First-principles data

## wurtzite InP [P63mc], +1.5% uniaxial strain along [0001]
r2SCAN results
wavenumber of the lowest-lying optical phonon at the Brillouin zone centre (negative if imaginary): 55.33 cm^-1

## ordered ZnS0.5Te0.5 [#160], +2.25% strain applied along the [0001] axis
r2SCAN results
wavenumber of the lowest-lying optical phonon at the Brillouin zone centre (negative if imaginary): 57.11 cm^-1

## HfPtS2Se2 [#164]
rev-vdW-DF2 results
calculated bandgap energy: 0.3 eV

## Ta4VCr2N7 [C2/m]
MACE-MPA-0 (machine-learned potential) results
heat of formation: -0.9 eV/atom

## ordered Hg0.5Zn0.5Te [#115], -4.5% strain applied along the [001] axis
PBEsol results
remark: without LO-TO splitting
top zone-centre optical mode: 178 cm^-1

## ordered In0.1Ga0.1Al0.8As [#8]
PET-OMat-S (machine-learned potential) results
volume: 24 A^3/atom

## Hf2N2O [#15], -3% biaxial strain parallel to (001), zero out-of-plane strain
r2SCAN results
calculated bandgap energy: 2.5 eV

## VMoC2 [P4/mmm], +1.5% biaxial strain in the (110) plane
PBEsol results
density of electronic states g(E) within roughly 0.2 eV on either side of the Fermi level: 0.591 states/eV per atom
mean Fermi speed: 5.122 10⁵ m/s

## O6RuSnSr2 [#87]
SevenNet-l3i5 (machine-learned potential) results
remark: not the ground state
wavenumber of the lowest-lying optical phonon at the Brillouin zone centre (negative if imaginary): -75.68 cm^-1

## AlC2CuO6 [#148], (0001)-plane biaxial strain: -0.75%
PBEsol results
volume: 9 A^3/atom

## L12-ordered Fe3Pt
PBEsol results
volume: 12 A^3/atom
lab value: volume 14.49 Å³/atom (diffraction)

## Ge3Sc2Se3Te3 [#12], +0.8% strain applied along the [001] axis
PBE results
first-shell Sc bond distance (max.): 3.049 Å
average transverse strain: -0.226 %

## tetragonal BaFe2As2 [I4/mmm]
MS2 results
density of electronic states g(E) within roughly 0.2 eV on either side of the Fermi level: 0.645 states/eV per atom

## ordered Sc0.25In0.25Al0.5N [#82], (001)-plane biaxial strain: +1%
MACE-MPA-0 (machine-learned potential) results
E_strained − E_unstrained: 1.136 meV per atom
average in-plane stress (σ_xx + σ_yy)/2 (tensile > 0): 1.389 GPa

## PtSnY [#216]
PET-OMat-S (machine-learned potential) results
heat of formation: -1.0 eV/atom

## ordered Y3Ga0.5Al0.5C [#123]
PBEsol results
volume: 22 A^3/atom

## ordered Hf0.25Ti0.75O2 [#3], +3% biaxial strain parallel to (001), zero out-of-plane strain
r2SCAN results
remark: doubtful
electron effective mass m*: 3.20 m_0

## KLaO6Ti2 [#38]
PBE results
heat of formation: -3.0 eV/atom

## KN2NaPb [#115], +1.5% strain applied along the [110] axis
PBE results
remark: doubtful
density of electronic states g(E) within roughly 0.2 eV on either side of the Fermi level: 0.165 states/eV per atom

## AsCaLi2MgO8P [#143]
PBEsol results
electron effective mass m*: 0.58 m_0

## ordered In0.5Ga0.5N [#160], (0001)-plane biaxial strain: -3.6%
PBE results
a: 3.272 Å
lattice parameter c: 17.05 Å
mass density: 6.698 g cm⁻³
mean nearest-neighbour distance: 1.990 Å
shortest Ga–X distance (X in the first shell): 1.930 Å
first-shell Ga bond distance (max.): 1.998 Å

## ClSbW [#187], at a pressure of 1 GPa
rev-vdW-DF2 results
a: 3.132 Å
lattice parameter c: 14.42 Å
mass density: 9.244 g cm⁻³
mean nearest-neighbour distance: 2.689 Å
average of the 3 shortest interatomic distances from the Sb site: 2.820 Å

## HfTi3V2N6 [Pmm2]
PBEsol results
mass density: 7.455 g cm⁻³
mean nearest-neighbour distance: 2.077 Å
a: 2.989 Å
b: 4.227 Å
lattice parameter c: 8.954 Å
average of the 6 shortest interatomic distances from the Hf site: 2.150 Å

## AlGa2Sb3 [#186]
PBE+D3(BJ) results
heat of formation: -0.1 eV/atom

## AlB2 [P6/mmm]
SevenNet-0 (machine-learned potential) results
heat of formation: -0.1 eV/atom
lab value: formation enthalpy -66.94 kJ/mol (298 K)

## HfZr2O6 [Immm], at 16 GPa
HSE06@PBE results
calculated bandgap energy: 5.6 eV

## YInSc2Al2N6 [C2], +0.8% uniaxial strain along [010]
PBE results
E_strained − E_unstrained: 0.594 meV per atom
uniaxial tensile stress (negative in compression): 2.388 GPa

## C4MoTaZr2 [#12], (100)-plane biaxial strain: -1.5%
PET-OMat-S (machine-learned potential) results
volume: 12 A^3/atom

## NiTi [#187], at a pressure of 7.5 GPa
PBE results
volume: 13 A^3/atom
lab value: NiTi (P21/m) at ambient pressure: volume 13.68 Å³/atom (diffraction)

## AsGa5InP5 [#156], +1% strain applied along the [0001] axis
PBE results
remark: without LO-TO splitting
top zone-centre optical mode: 363 cm^-1

## CoCuRhTa [#47], at a pressure of 7.5 GPa
PBE results
density of electronic states g(E) within roughly 0.2 eV on either side of the Fermi level: 0.184 states/eV per atom
mean Fermi speed: 4.547 10⁵ m/s

## NbAs [I41md], +2% biaxial strain in the (001) plane
PBEsol results
E_strained − E_unstrained: 13.38 meV per atom
average in-plane stress (σ_xx + σ_yy)/2 (tensile > 0): 5.936 GPa